Calculated properties

MgYCu2 (P4/mmm, No. 123) (at the lattice parameters of MgScCu2) was studied in DFT-LDA, where its N(E) within ~0.2 eV of E_F equals 0.528 states/eV per atom and its mean Fermi velocity ⟨v_F⟩ equals 5.683 10⁵ m/s.
Within PET-OMAD-S (machine-learned potential), chalcopyrite MgSnAs2 (I-42d) is found to have a cell volume per atom of 27.6 Å³ per atom.
strontium peroxide (SrO2) (Cmcm, No. 63) (uniaxial strain ∥ [001]: +1.5%) was studied in r2SCAN meta-GGA, where its theoretical lowest direct band-gap energy E_dir equals 3.380 eV.
NaSbTe2 (C2/m) was studied in AFQMC, where its cohesive energy E_c equals 2.714 eV atom⁻¹.
Within DFT (PBEsol), VIr2Zn (P4/mmm, No. 123) (+2% biaxial strain parallel to (001)) (remark: doubtful) is found to have an E_strained − E_unstrained of 8.564 meV/atom.
Al2Ga2S5Se (C2) was studied in HSE06 hybrid DFT, where its theoretical bandgap energy equals 2.06 eV.
ordered Mo1.5W0.5N (Pmm2, No. 25) (uniaxial strain ∥ [001]: +2%) was studied in DFT (PBEsol), where its N(E) within ~0.2 eV of E_F equals 0.387 states/eV per atom, its E_strained − E_unstrained equals 6.875 meV/atom and its uniaxial stress σ (positive in tension) equals 9.225 GPa.
ruthenium(IV) oxide (RuO2) (P42/mnm, No. 136) was studied in MACE-MPA-0 (machine-learned potential), where its cell volume per atom equals 11.0 Å³ per atom. Experiment gives it a volume of 10.45 Å³/atom (diffraction).
Within r2SCAN meta-GGA, Au2ZnSiS4 (Pmn21, No. 31) (biaxially strained by -3.6% in the (001) plane, cell otherwise fixed) is found to have a lowest zone-centre optic mode frequency (negative when imaginary) of -36.05 cm-1.
Within r2SCAN+D3(BJ)-ATM, rhombohedral aluminum carbide (R-3m, No. 166) is found to have a mean electronic dielectric constant ε_∞ of 7.238, a mean long-wavelength refractive index of 2.690 and a double refraction (n_e − n_o) of 0.201. Experiment gives Al4C3 (R-3m) a refractive index of 2.7 (hexagonal, at 589 nm).
Within r2SCAN meta-GGA, Zr2WTi3 (R-3m) is found to have a mass density of 7.434 g cm⁻³, a mean distance to the closest neighbouring atom of 2.750 Å, a unit-cell parameter a of 5.687 Å, a c-axis lattice parameter of 12.20 Å and an average distance from the Ti site to its 6 nearest neighbors of 2.767 Å.
Within DFT (PBEsol), In3AlAsSb3 (Amm2) (remark: without LO-TO splitting) is found to have an ω_max(Γ) of 311 cm-1.